Simulation summary

crystal; space group; case; theory; remark; highest zone-center phonon frequency [cm⁻¹]; experimental value
hexagonal MoSeTe; P-6m2; (0001) in-plane biaxial strain of -4.5%, no out-of-plane cell relaxation; r²SCAN+D3(BJ); without LO-TO splitting; 359; -
orthorhombic HfZr2S6; Immm; -; MACE-MPA-0 (machine-learned potential); without LO-TO splitting; 265; -
Cr2MnFe; P4/mmm; -; PET-OMat-S (machine-learned potential); without LO-TO splitting; 277; -
tetragonal KAgPbN2; P-4m2; -; PBE; without LO-TO splitting; 260; -
HfS2; -; 2D form, -1.5% in-plane biaxial strain; r2SCAN; without LO-TO splitting; 339; -
monoclinic HfSnW2N4O4; Cm; -; PET-OMat-S (machine-learned potential); without LO-TO splitting; 903; -
monoclinic HfMoN2; C2/m; -; PET-OMAD-S (machine-learned potential); without LO-TO splitting; 603; -
cubic Sc2PtZn; Fm-3m; -; PET-OMAD-S (machine-learned potential); without LO-TO splitting; 245; -
tetragonal LiInO2; -; under biaxial strain of +1.5% in the (001) plane; PBEsol; without LO-TO splitting; 503; -
ScAlN2; P3m1; +2.4% uniaxial strain along [11-20]; PBE; without LO-TO splitting; 648; -
rhombohedral K4ZnP2; R-3m; -; SevenNet-l3i5 (machine-learned potential); without LO-TO splitting; 345; highest zone-centre phonon = 415 cm⁻¹ (powder, far-infrared absorption)
tetragonal In2PAs; P-4m2; [001] axis strained by +2%, remaining dimensions unchanged; PBEsol; without LO-TO splitting; 287; -